GeI3 [R-3] by r2SCAN+D3(BJ) -> V/N 42.8 Å^3/atom
Ni₂BiSbO₈ [#71], fixed Fe₂BiSbO₈ cell by DFT-PBEsol (remark: doubtful) -> largest single-site spin moment (m_max) 0.284 μB
VCoSi [#216] by r2SCAN+rVV10 -> heat of formation -0.55 eV per atom
Mg₂CdHg₂Te₅ [#5] by DFT-HSE06 -> V/N 34.7 Å^3/atom
B2 AuY [Pm-3m] by DFT-PBEsol (remark: without LO-TO splitting) -> highest-frequency Γ mode without LO–TO splitting 105 cm-1
calcium selenite [#14], under biaxial strain of +0.75% in the (010) plane by HLE17 -> computed Eg^dir 5.237 eV
C₂H₆O₆ [#14], pressure: 3 GPa by r2SCAN+D3(BJ) (remark: without LO-TO splitting) -> highest-frequency Γ mode without LO–TO splitting 3158 cm-1; vs experimental value: C2H6O6 (P21/c) at ambient pressure: highest zone-centre phonon 3498 cm⁻¹ (295 K, polarized infrared reflectance)
PdIr3Ge2 [P-6m2] by DFT-PBEsol -> density of states within about 0.2 eV of the Fermi energy 0.428 states/eV per atom